crystal	space group	system	measured	theory	remark	V/N [Å^3/atom]
MoNb<sub>2</sub>Se<sub>4</sub>Te<sub>2</sub>	#156	-	-	rVV10	-	24.8
Al<sub>2</sub>Cu<sub>2</sub>AgNi<sub>3</sub>	#47	-	-	MACE-MPA-0 (machine-learned potential)	-	12.6
calcium peroxide (CaO<sub>2</sub>)	#205	-	-	TM	-	13.3
Ba<sub>3</sub>GeSe<sub>4</sub>	#123	-	-	r2SCAN	-	33.7
PbSiGe2	Amm2	-	-	PET-OMat-S (machine-learned potential)	-	27.2
TaW3Se7Te	P3m1	-	-	r2SCAN+D3(BJ)	-	21.5
NiCaSi<sub>2</sub>	#194	+1% uniaxial strain along [0001]	-	HSE06	-	17.5
FeCo5Ga2	I4/mmm	-	-	MACE-MPA-0 (machine-learned potential)	-	11.8
Au<sub>5</sub>Ni	#10	-	-	MACE-MPA-0 (machine-learned potential)	-	16.9
Al<sub>5</sub>TaTi<sub>6</sub>	#10	-	-	MACE-MPA-0 (machine-learned potential)	-	16.5
Ge<sub>2</sub>SSe	#31	-0.8% biaxial strain in the (010) plane	-	r2SCAN+rVV10	-	22.0
Ni<sub>3</sub>Co<sub>6</sub>NbTi<sub>2</sub>	#160	-0.5% biaxial strain in the (11-20) plane	-	PBEsol	-	11.2
Ni<sub>7</sub>Fe<sub>2</sub>	#162	-	-	MACE-MPA-0 (machine-learned potential)	-	11.2
Pb<sub>5</sub>S<sub>2</sub>SeTe<sub>2</sub>	#107	at 1 GPa	-	PET-MAD-S 1.6 (machine-learned potential)	-	30.4
Lu<sub>2</sub>SSe<sub>2</sub>	#71	-	-	PBEsol	-	25.0
CdLiAgSiS<sub>4</sub>	#82	-	-	GAM	-	22.6
Ga<sub>7</sub>As<sub>3</sub>Sb<sub>4</sub>	#146	-	-	PBEsol	-	25.9
Zn<sub>4</sub>SSe<sub>2</sub>Te	#121	-	-	SCAN0	doubtful: the cell isn't fully relaxed	23.0
Ga<sub>3</sub>AsTe<sub>3</sub>	#160	-	-	PBEsol	-	26.3
ZrPt2In	Fm-3m	-	-	PET-OMAD-S (machine-learned potential)	-	17.7
Ni<sub>2</sub>Ir<sub>4</sub>W<sub>5</sub>Mo	#8	+2.4% biaxial strain in the (001) plane	-	PET-OMAD-S (machine-learned potential)	-	14.6
TaNb3Co2Si4	C2	-	-	r2SCAN	-	14.0
Hg<sub>2</sub>Sr<sub>3</sub>P<sub>4</sub>	#12	-	-	r2SCAN	-	24.9
CoFe<sub>4</sub>	#12	-	-	PET-OMat-S (machine-learned potential)	-	11.5
RhIr<sub>3</sub>CaSr	#166	R-3m order with 25% unlike pairs	-	PBEsol	-	18.0
CaCo3CuB	P6/mmm	-	-	PBEsol	-	12.2
ZrLi<sub>4</sub>S<sub>4</sub>	#121	-	-	r2SCAN	-	21.9
CoRuZrSi2	F222	-	-	PET-OMat-S (machine-learned potential)	-	14.7
thortveitite-type chromium(II) diphosphate	-	-	Cr2P2O7 (C2/c): volume = 11.83 Å³/atom (140 K, diffraction)	PBEsol	-	11.7
Zr<sub>6</sub>Hf<sub>2</sub>ON	#123	P4/mmm order with 67% unlike pairs	-	r2SCAN	-	18.7
Ni2InSn2	P3m1	-	-	r2SCAN	-	18.1
Sc3BiO	Pm-3m	-	-	MACE-MPA-0 (machine-learned potential)	-	18.4